First-principles data

Sc₂TeS (P6₃/mmc, hexagonal) (biaxial ε∥ = -3.6%, (0001) plane) was studied in r2SCAN meta-GGA, where its volume equals 20 Å³/atom.
Within DFT (PBEsol), WAlO₄ (C2/m, monoclinic) is found to have a volume of 10 Å³/atom. Experimentally, it has a volume of 9.78 Å³/atom (diffraction).
Ga₂AlP₃ (I-4m2, tetragonal) (biaxial ε∥ = +3%, (001) plane) was studied in PBEsol on HSE06 bands + spin-orbit coupling, where its orientation-averaged electron mobility at 300 K equals 350.3 cm2/V·s, its mean electron mobility in the plane of strain at 300 K equals 475.8 cm2/V·s, its μe,⊥(300 K) along the strain-plane normal equals 99.34 cm2/V·s, its hole mobility μh at 300 K (averaged over directions) equals 455.0 cm2/V·s, its average μh in the strain plane at 300 K equals 369.5 cm2/V·s and its hole drift mobility perpendicular to the plane of strain (T = 300 K) equals 626.1 cm2/V·s.
D022 VPd₃ (I4/mmm, tetragonal) (biaxial ε∥ = -2%, (001) plane) was studied in DFT (PBEsol), where its lowest q = 0 optical phonon frequency ν_opt (minus sign if imaginary) equals 150.9 cm-1.